DFT results

D022 VAl3 was studied in GGA-PBEsol (remark: without LO-TO splitting), where its highest zone-center phonon equals 392 cm-1.
CdGeN2 (space group R-3m) was studied in GGA-PBE (remark: without LO-TO splitting), where its highest zone-center phonon equals 570 cm-1.
Within GGA-PBEsol, rhombohedral Al4C3 (space group R-3m) (+2.25% uniaxial strain along [0001]) (remark: without LO-TO splitting) is found to have a highest zone-center phonon of 809 cm-1. In the lab, Al4C3 (R-3m) shows a highest zone-centre phonon of 864 cm⁻¹ (the highest of six Raman-active modes, at room temperature, by Raman spectroscopy, on a powder).
Heusler LiAg2Sn was studied in GGA-PBEsol (remark: without LO-TO splitting), where its highest zone-center phonon equals 288 cm-1.
Within DFT-LDA, Heusler HfPd2Al (space group Fm-3m) (at a pressure of 4 GPa) (remark: without LO-TO splitting) is found to have a highest zone-center phonon of 255 cm-1.
Within PET-OMAD-S (machine-learned potential), zircon-type LuPO4 (space group I41/amd) (at a pressure of 6 GPa) (remark: without LO-TO splitting) is found to have a highest zone-center phonon of 1060 cm-1. Measurements on LuPO4 (I41/amd) at ambient pressure find a highest zone-centre phonon of 1067 cm⁻¹ (295 K, micro-Raman).
the scandium indium nitride ScInN2 (space group R3m) was studied in GGA-PBEsol (remark: without LO-TO splitting), where its highest zone-center phonon equals 587 cm-1.
Within r²SCAN, intermetallic HfZn3 (space group Fm-3m) (remark: without LO-TO splitting) is found to have a highest zone-center phonon of 188 cm-1.
Within MACE-MPA-0 (machine-learned potential), intermetallic MoAg (space group Pmma) (remark: without LO-TO splitting) is found to have a highest zone-center phonon of 175 cm-1.
Within GGA-PBEsol, A15 Cr3Ge (remark: without LO-TO splitting) is found to have a highest zone-center phonon of 331 cm-1.
Within GGA-PBEsol, TaVN2 (space group Pmm2) (remark: without LO-TO splitting) is found to have a highest zone-center phonon of 648 cm-1.
Within GGA-PBEsol, AlB2-type ScB2 (remark: without LO-TO splitting) is found to have a highest zone-center phonon of 768 cm-1.
Within DFT-LDA, rock-salt NaCl (space group Fm-3m) (ε_biax = +1.5% in the (001) plane) (remark: without LO-TO splitting) is found to have a highest zone-center phonon of 205 cm-1. Measurements on NaCl (Fm-3m) find a highest zone-centre phonon of 164 cm⁻¹ (film, far-infrared transmission).
In3PSb2 (space group Imm2) was studied in PET-OMAD-S (machine-learned potential) (remark: without LO-TO splitting), where its highest zone-center phonon equals 299 cm-1.
cubic NbC ((111) plane strained biaxially by +1.6%, remaining dimensions unchanged) was studied in MEAM (force field) (remark: without LO-TO splitting), where its highest zone-center phonon equals 531 cm-1. In the lab, unstrained NbC (Fm-3m) shows a zone-centre TO phonon of 17 THz (zone-centre optical mode, TO and LO not distinguished).
Within GGA-PBE, rock-salt RbI (remark: without LO-TO splitting) is found to have a highest zone-center phonon of 65 cm-1. As measured, RbI (Fm-3m) has a highest zone-centre phonon of 76 cm⁻¹ (film, far-infrared transmission).